First-principles data

MACE-MPA-0 (machine-learned potential) gives Fe3AlH (space group Pm-3m) a volume of 10 Å³/atom.
PBEsol predicts that ordered RuGe0.5Si0.5 (space group P4/mmm) has a volume of 13 Å³/atom.
PET-OMat-S (machine-learned potential) predicts that zinc-blende MnTe (at p = 3 GPa) has a volume of 30 Å³/atom. In experiments on MnTe (P63/mmc) at ambient pressure, the volume is 25.70 Å³/atom (300 K, diffraction).
r2SCAN predicts that orthorhombic BaTiO3 has a volume of 13 Å³/atom. In experiments on it, the volume is 12.87 Å³/atom (diffraction).
WC gives Li2MnCoP2 (space group P-4m2) a volume of 13 Å³/atom.
MACE-MPA-0 (machine-learned potential) gives Mn7Co (space group Cmmm) a volume of 11 Å³/atom.
PET-OMat-S (machine-learned potential) gives TaRhCo2 (space group P4/mmm) a volume of 13 Å³/atom.
PBEsol gives HfSiC2 (space group P63mc) a volume of 13 Å³/atom.
PBE+D3(BJ) predicts that 1T-SnSe2 (space group P-3m1) (uniaxial strain ε = -0.75% along [0001]) has a volume of 25 Å³/atom. In the lab, unstrained SnSe2 (P-3m1) shows a volume of 25.73 Å³/atom (diffraction).
PBE gives Bi2TiFeO6 (space group Amm2) (-3% (001) biaxial strain) a volume of 15 Å³/atom.
PET-MAD-S 1.6 (machine-learned potential) predicts that Ag3AsSe3 (space group R3c) has a volume of 24 Å³/atom. Experimentally, Ag3AsSe3 (R3c) has a volume of 23.06 Å³/atom (diffraction).
PBEsol+U gives Bi2ScAlO6 (space group P4/mmm) a volume of 12 Å³/atom.